When Ag3Sb (Pmmn) is measured, the volume is 19.03 Å³/atom (diffraction). We ran r2SCAN-L on Ag$_3$Sb (Pmmn) and found that its mean atomic volume is 20 Å3/atom.
When LiSi2P3 (Imm2) is calculated with SevenNet-l3i5 (machine-learned potential), the mean atomic volume is 19 Å3/atom.